At the DFT-PBE level, a neutral B interstitial in δ-Pd2Al3 in P-3m1 (30-atom cell, Al-rich) shows a formation energy of 2.50 eV.

According to HSE06@PBE, a free-standing 2D crystal of Bi5SbTe9 has a valence band maximum below the vacuum level of 5.55 eV.

According to HSE03, Cd4SSeTe2 in Pmm2, No. 25 has a computed energy gap of 1.20 eV.

According to PBE+D3(BJ), W_Mo in MoS4Ta in P-6m2, No. 187 (under +1% of biaxial strain in the (0001) plane, 1 in 4) has a substitution energy of 0.14 eV.

At the DFT-PBE level, LaPbSn2 in P4/mmm, No. 123 shows a crystallographic density Dx of 8.361 g/cm^3, an avg. NN distance rNN of 3.443 Å, a unit cell dimension a of 4.889 Å, a length of lattice vector c of 4.849 Å, an avg. distance from Pb to its 12 NNs of 3.448 Å and an avg. distance from Sn to its 12 NNs of 3.448 Å.

At the DFT-PBE level, the (110) surface plane of osbornite (NTi) (4.5 Å film) shows a DOS near EF (about ±0.2 eV) of 0.569 states/eV per atom.

At the DFT-PBEsol level, the (100) surface plane of B2ScTa in Pmn21, No. 31 (9.4 Å film) shows a work function φ of 3.66 eV.

At the DFT-PBEsol level, Pt_Co in CoFeNi in I4mm, No. 107 (1 in 9) shows a unit cell dimension a of 2.474 Å, a length of lattice vector c of 10.68 Å, a mean distance between the dopant and its 12 nearest neighbours of 2.531 Å and a relative change in volume per atom of 2.066 %.

According to HSE06@PBE, the (11-20) surface plane of NNaSn in P63mc, No. 186 (8.3 Å film) has a computed energy gap of 1.20 eV.

According to PET-OMat-S (machine-learned potential), Co2GeNi2Si3 in Pm, No. 6 has a bulk modulus of 168 GPa.

At the SevenNet-0 (machine-learned potential) level, willemite-II Si3N4 in I-43d shows an average volume per atom of 9.7 Å3/atom. In the lab, Si3N4 (P63/m) shows a volume of 10.39 Å³/atom (200 K, diffraction).

At the DFT-PBEsol level, Hg_Al (next to 1 As and 3 P) in Al2AsP in R3m, No. 160 (under +4.5% of biaxial strain in the (0001) plane ({111} on the underlying cubic axes), 1 in 14) shows a substitution energy of 1.74 eV.

At the DFT-PBE level, the (100) surface of LiBaGaP2 in I-4m2 (4.0 Å film) shows a valence band maximum below the vacuum level of 3.54 eV.

According to PW91, C3GeSi4 in P-43m, No. 215 (remark: doubtful) has a DOS near EF (about ±0.4 eV) of 0.107 states/eV per atom.

According to PET-OMAD-S (machine-learned potential), CsRbClBr in P4/mmm has an average volume per atom of 40.9 Å3/atom.

At the rev-vdW-DF2 level, neutral Vac_Te in CrSeTe in P3m1, No. 156 (27-atom cell, from the pure elements) shows a formation energy of 1.48 eV.

At the DFT-PBEsol level, orthorhombic MgN2Si shows a unit cell dimension a of 5.276 Å, a cell length b of 6.470 Å and a length of lattice vector c of 4.994 Å. Experiment gives MgN2Si (Pna21) a = 5.271, b = 6.469, c = 4.984 Å (10 K, time-of-flight neutron powder diffraction, on the paper's own axes).

According to PW91, neutral Cu_i in AlN2Sc in P3m1, No. 156 (36-atom cell) has a net μ_spin per cell of 1 Bohr magnetons and a highest spin magnetic moment among all atomic sites of 0.247 Bohr magnetons.

According to RPBE, a neutral As vacancy in In2Ga2AsP3 in R3m (32-atom cell) has a computed widest band gap in the vicinity of the Fermi level of 0.239 eV and a computed HOMO-LUMO gap of 0.000 eV.

According to DFT-PBEsol, the (111) surface of Pd in Fm-3m (8.9 Å film) has a DOS near EF (about ±0.2 eV) of 2.216 states/eV per atom.

According to DFT-PBEsol, the (100) surface plane of GeO4Si in P-421m, No. 113 (6.5 Å film) has an E_vac − E_CBM of 5.48 eV.

At the hybrid DFT (HSE06) level, BiNaS2 in R-3m, No. 166 shows a computed energy gap of 2.14 eV. Experimentally, BiNaS2 (alloy, Fm-3m) has a band gap of 1.4 eV (nanostructure, optical absorption).

At the DFT-PBEsol level, the (010) surface plane of CrO4Ta in Cmmm, No. 65 (6.6 Å film) shows a computed energy gap of 0.50 eV. Experiment gives bulk CrO4Ta (alloy, P42/mnm) a band gap of 2.82 eV (UV-vis diffuse reflectance).

At the GLLB-SC level, Sn2BiSb3Te8 in Pm shows an electron band mass of 0.12 mₑ.